Computed values

DFT-HSE06 gives In2SnSTe2 (space group P3m1) a volume of 29 Å³/atom.

DFT-PBEsol gives TiWRu3Co2Ni (space group I212121) (at 2 GPa) a volume of 12 Å³/atom.

BEEF-vdW gives Mg3Ni2In2 (space group R-3m) a volume of 18 Å³/atom.

DFT-PBEsol predicts that Pt4RhCu5 (space group C2/m) has a volume of 13 Å³/atom.

r2SCAN+D4 predicts that C16H2Br2F10N4 (space group P-1) has a volume of 12 Å³/atom. In the lab, it shows a volume of 12.45 Å³/atom (100 K, diffraction).

DFT-r2SCAN gives ZnSnCl6 (space group P-3) a volume of 25 Å³/atom.

DFT-PBEsol gives Ta3N5 (space group Cmcm) (+1.5% uniaxial strain along [100]) a volume of 13 Å³/atom. As measured, unstrained Ta3N5 (Cmcm) has a volume of 12.82 Å³/atom (diffraction).

DFT-PBEsol gives Tl2Ni3Se4 (space group Fmmm) (remark: doubtful: it relaxed to a cell whose proportions differ from the given one's by over 8%) a volume of 21 Å³/atom.

r2SCAN+rVV10 gives GaBiN (space group R-3m) a volume of 19 Å³/atom.

rev-vdW-DF2 predicts that Ga6TeSe2S3 (space group P3m1) has a volume of 24 Å³/atom.

SevenNet-l3i5 (machine-learned potential) gives Sn2Pb3STe4 (space group C2/m) a volume of 32 Å³/atom.

DFT-PBEsol gives SbGaO3 (space group Cm) a volume of 13 Å³/atom.

DFT-PBEsol gives Ta2NbIr3In3 (space group Amm2) a volume of 17 Å³/atom.

PET-OMAD-S (machine-learned potential) gives AuCu2Li (space group I-4m2) (+0.8% biaxial strain in the (110) plane) a volume of 13 Å³/atom.

DFT-PBEsol predicts that Sc2CoAl4Ge2 (space group I4/mmm) has a volume of 17 Å³/atom.

r2SCAN+rVV10 predicts that NbW2MoS8 (space group P3m1) (+1.2% uniaxial strain along [1-100]) has a volume of 19 Å³/atom.

PET-OMat-S (machine-learned potential) predicts that GePb2 (space group P-3m1) has a volume of 30 Å³/atom.

AM05 predicts that chalcopyrite AgAlS2 (under biaxial strain of -1% in the (100) plane) has a volume of 21 Å³/atom. Measurements on unstrained AgAlS2 (I-42d) find a volume of 20.80 Å³/atom (diffraction).

DFT-PBEsol gives In2BiSb (space group P21/m) (+1.5% biaxial strain in the (100) plane) a volume of 28 Å³/atom.

DFT-PBEsol gives MgZrTe2 (space group P63/mmc) a volume of 25 Å³/atom.

DFT-r2SCAN predicts that La2YSbAs (space group Pmc21) has a volume of 30 Å³/atom.

rev-vdW-DF2 gives HfVPt2S8 (space group P2/m) a volume of 19 Å³/atom.

DFT-PBEsol predicts that Sn5S2Se2Te (space group R3m) (+1.6% biaxial strain in the (10-10) plane) has a volume of 27 Å³/atom.

DFT-r2SCAN predicts that Ti6O (space group P-31c) (under biaxial strain of -2% in the (0001) plane) has a volume of 15 Å³/atom. In experiments on unstrained Ti6O (P-31c), the volume is 15.49 Å³/atom (diffraction).

PET-OMAD-S (machine-learned potential) predicts that ordered Sr0.5Ca0.5B2C2 (space group P4/nbm) has a volume of 11 Å³/atom.

r2SCAN+D3(BJ) predicts that C6H6N2O5 (space group P21/c) (at 1 GPa) has a volume of 9 Å³/atom. In the lab, C6H6N2O5 (P21/c) at ambient pressure shows a volume of 10.14 Å³/atom (150 K, diffraction).

DFT-r2SCAN predicts that Nb2IrGe2 (space group P4/mbm) has a volume of 16 Å³/atom.

SevenNet-l3i5 (machine-learned potential) gives Ag3Au5Al6 (space group Amm2) (at 5 GPa) a volume of 16 Å³/atom.

optB88-vdW predicts that Y3RuTl3Ge2 (space group P-62m) has a volume of 24 Å³/atom.

rVV10 gives C6H2F4O2 (space group P21/c) (+1% biaxial strain in the (010) plane) a volume of 10 Å³/atom.

DFT-r2SCAN predicts that LaAu2BiS4 (space group P2/m) has a volume of 23 Å³/atom.

SevenNet-l3i5 (machine-learned potential) gives CaPd6Bi (space group Amm2) a volume of 18 Å³/atom.